Computed values

optB88-vdW predicts that 1T'-tantalum ditelluride [C2/m, monoclinic] has a mean atomic volume of 27 Å³ per atom. Experimentally, TaTe2 (C2/m) has a volume of 26.32 Å³/atom (diffraction).
DFT-r2SCAN predicts that TlYSiO4 [Pnma, orthorhombic] has a formation energy per atom of -2.9 eV per atom.
DFT-r2SCAN gives LiGe3N4 [Pbca, orthorhombic] an electronic part of the relative permittivity (εel) of 5.13.
DFT-r2SCAN gives the (0001) face of Re3H [P-31m, trigonal] an E_vac − EF of 4.8 eV.
AMSET without the carriers' screening of phonons (r2SCAN's bands fitted to HSE06's, with spin-orbit coupling) predicts that Cu4CdZnO8 [I-4, tetragonal] (temperature: 900, bands: hse06, carriers: electrons, doping: 19) has an AMSET-calculated electron mobility μe at 900 K of 3 cm² V⁻¹ s⁻¹, a μe (AMSET, 900 K, second-best axis) of 3 cm² V⁻¹ s⁻¹, a fraction of electron scattering due to polar phonons in the pure crystal at 900 K of 98 %, a polar optical phonon scattering rate of electrons in the pure crystal at 900 K of 321.7 per ps, an AMSET carrier mobility at an n-type doping level of 10¹⁹ cm⁻³ and T = 900 K of 3 cm² V⁻¹ s⁻¹ and an electrical conductivity at an electron concentration of 10¹⁹ cm⁻³ and 900 K (AMSET) of 4 S/cm.
DFT-r2SCAN gives the (11-23) face of AgSe [R-3m, rhombohedral] a surface energy γ of 0.2 J m-2.
Boltzmann equation in r2SCAN gives Fe3Co2NiSi2 [P-4m2, tetragonal] (temperature: 600) (remark: without scattering by electrons or spins; metallic, and in good metals electrons carry most of the heat; the lattice part leaves out scattering by electrons, so may be too high) an average κL at 600 K (BTE, r2SCAN) of 5.47 W/m-K, a smallest eigenvalue of the κL tensor at 600 K (r2SCAN-BTE) of 5.45 W/m-K and a ratio of largest to smallest principal lattice thermal conductivity at 600 K from the phonon Boltzmann equation at the r²SCAN level of 1.01.
Boltzmann transport with scattering in proportion to the density of states (r2SCAN's bands fitted to HSE06's, with spin-orbit coupling) predicts that BiCuTeSe [R3m, rhombohedral] (temperature: 300, bands: hse06, doping: 20) has a Seebeck coefficient at 300 K and an electron concentration of 10²⁰ cm⁻³ with a scattering rate proportional to the density of states of 12 μV K⁻¹ and a thermoelectric power for 10²⁰ holes/cm³ at 300 K in the DOS scattering model of 21 μV K⁻¹.